{"formula": "ScBi3As4", "sg": "Pm", "xc": "r²SCAN+rVV10", "crystallographic density D_x [g cm⁻³]": 7.68, "energy relative to competing phases [meV per atom]": 47, "cohesive energy [eV per atom]": 3.40, "Fermi-level density of states [per eV per atom]": 0.09}
{"formula": "Fe2N", "sg": "P-1", "xc": "r²SCAN", "maximum magnetic moment on an individual atom [μ_B]": 2.90, "saturation magnetisation μ_0M_s [T]": 1.19, "abs(P(E_F)) [%]": 33, "magnetic energy difference ΔE = E_other − E_FM (lowest-energy other order) [meV per magnetic atom]": -46, "observed": "Fe2N (Pbcn): ordered moment 0.06 μB (for Fe, average moment per Fe); Fe2N (ζ, Pbcn): saturation moment per atom 0.033 μB (0 K)"}
{"formula": "CuGa2AsSe2", "sg": "I-4m2", "xc": "HSE", "calculated E_g [eV]": 0.9}
{"formula": "Li2MgFe2O5", "sg": "R-3m", "xc": "r²SCAN+U", "crystallographic density D_x [g cm⁻³]": 3.84, "Fermi-level density of states [per eV per atom]": 0.251}
{"formula": "PbCu6O8", "sg": "Fm-3m", "xc": "r²SCAN+U", "modulus of rigidity [GPa]": 42, "Young modulus [GPa]": 116}
{"formula": "In20As11N9", "sg": "P2_1", "case": "no spin", "xc": "r²SCAN+rVV10", "crystallographic density D_x [g cm⁻³]": 6.13, "cohesive energy [eV per atom]": 3.45, "Fermi-level density of states [per eV per atom]": 0.005}
{"formula": "PrH3", "sg": "Pnma", "xc": "r²SCAN", "crystallographic density D_x [g cm⁻³]": 5.68, "observed": "PrH3 (Fm-3m): density 5.813 g/cm³ (X-ray)"}
{"formula": "Sc3CrC2N2", "sg": "P6_3/mmc", "xc": "r²SCAN", "crystallographic density D_x [g cm⁻³]": 4.54, "energy relative to competing phases [meV per atom]": 4, "cohesive energy [eV per atom]": 6.33, "Fermi-level density of states [per eV per atom]": 0.29}
{"formula": "MgBO2F", "sg": "P2_1/c", "xc": "r²SCAN", "net spin moment [μB per atom]": 0.0}
{"formula": "TaFe4", "sg": "I4/mmm", "xc": "r²SCAN", "cell volume per atom [Å³/atom]": 13}
{"formula": "Mn4Ir3Ge", "sg": "Pmmm", "case": "(111) surface", "xc": "r²SCAN", "γ_surf [J/m2]": 1.9}
{"formula": "HfZr3C2", "sg": "Imm2", "xc": "r²SCAN", "net spin moment [μB per atom]": 0.0}